Calculated properties

Formula; Space group; Case; Functional; Remark; Result; lab value
ScInF₆; #148; -; PET-OMat-S (machine-learned potential); -; volume per atom 16.8 Å³/atom; -
Nb3S3TeSe2; -; sheet; r²SCAN; doubtful: the cell and its end members may not have kept one structure; mixing enthalpy ΔH_mix with respect to NbSSe and NbSTe in the same 2D structure -1.850 meV per atom; -
TiTa₃C₄; #47; scandium incorporated on the tantalum sublattice (site 2 of 2), sublattice concentration 1/12; r²SCAN; doubtful; energy of substitution -0.73 eV; -
Mg₁₆ScAl₁₂; #217; -; LDA; doubtful: it includes the strain energy of another functional's geometry; formation enthalpy -0.04 eV per atom; -
PAsO₄; #62; -; MACE-MPA-0+D3(BJ) (machine-learned potential); -; volume per atom 12.9 Å³/atom; volume = 12.71 Å³/atom (diffraction)
Pb₂TeS; #123; (110) surface plane, thickness t = 12.6 Å; LDA; -; electron affinity χ 4.14 eV; -
Ti3CN2; P-3m1; -; SevenNet-0 (machine-learned potential); -; B0 293 GPa; -
InGa₄As₅; #44; (100) surface plane, thickness t = 6.2 Å; GGA-PBE; -; electron affinity χ 4.57 eV; -
zinc-blende InP; F-43m; -; GGA-PBEsol; -; volume per atom 25.3 Å³/atom; volume = 25.03 Å³/atom (diffraction)
2H-GaSb; -; (112̄0) surface plane, thickness t = 8.5 Å; PBE+D3; -; ionization energy 4.68 eV; GaSb (F-43m): ionisation energy = 4.91 eV
orthorhombic GeSe; -; 2D sheet, 2 monolayers; HSE06@PBE; -; electron affinity χ 3.30 eV; GeSe (Pnma): electron affinity = 4.27 eV (ionisation energy less the band gap)
Hf₄TiC₅; #166; -; r²SCAN; -; "unit cell dimension a 3.245 Å; lattice parameter c 39.61 Å"; -
KAu₄Sn₂; #140; lanthanum incorporated on the potassium sublattice, sublattice concentration 1/4; PET-OMAD-S (machine-learned potential); -; energy of substitution -1.19 eV; -
MgZnGe₂O₆; #146; neutral antisite zinc on the germanium sublattice (site 2 of 2), supercell of 40 atoms; HSE06@PBE; -; "computed maximum bandgap in the neighbourhood of the Fermi energy 3.708 eV; computed gap between the highest occupied and lowest unoccupied levels 0.849 eV; total magnetic moment per cell 2 μB; maximum local spin moment 0.191 μB"; -
HfVB₂; #31; -; PET-OMat-S (machine-learned potential); -; volume per atom 11.0 Å³/atom; -
CSi2; Imm2; (100) surface, 6.4 Å film; RPBE; -; surface energy γ 1.51 J m⁻²; -
K₂La₂SiC₃O₁₂; #6; -; GGA-PBEsol; -; volume per atom 13.9 Å³/atom; -
ε-Ag₃Sn; -; (100) surface plane, thickness t = 11.9 Å; GGA-PBE; doubtful: it includes the strain energy of another functional's geometry; surface energy γ 0.49 J m⁻²; -
MgIn2; -; (010) film, about 9 Å thick ({001} on the underlying tetragonal axes), with Al for the outermost In; GGA-PBEsol; -; "⟨dNN⟩ 2.896 Å; geometric thickness (center to center of the outermost atoms) 6.363 Å; distance from a substituted site to the nearest host atom in the film 2.927 Å"; -
orthorhombic LaRhO₃; -; -; GGA-PBEsol; -; volume per atom 12.3 Å³/atom; volume = 12.43 Å³/atom (294 K, diffraction)
PbSn₃O₄; #99; gallium incorporated on the tin sublattice (site 3 of 3), 16.7% Ga doping; PBE+D3(BJ); -; "unit cell dimension a 3.819 Å; lattice parameter c 9.507 Å; ⟨d⟩ from the doped site to its 4 NNs 2.136 Å; volumetric strain based on volume per atom -4.747 %"; -
ZrS2; -; neutral Zr vacancy in a sheet, 36-atom cell; GGA-PBE; -; ionization energy 6.35 eV; -
Gd₂O₂Se; #139; (101) surface plane, thickness t = 10.9 Å; GGA-PBEsol; -; maximum local spin moment 6.777 μB; -
Ga₃P₃H₂; #160; 2D sheet, 2 monolayers; PBE+D3(BJ); doubtful; electron affinity χ 2.20 eV; -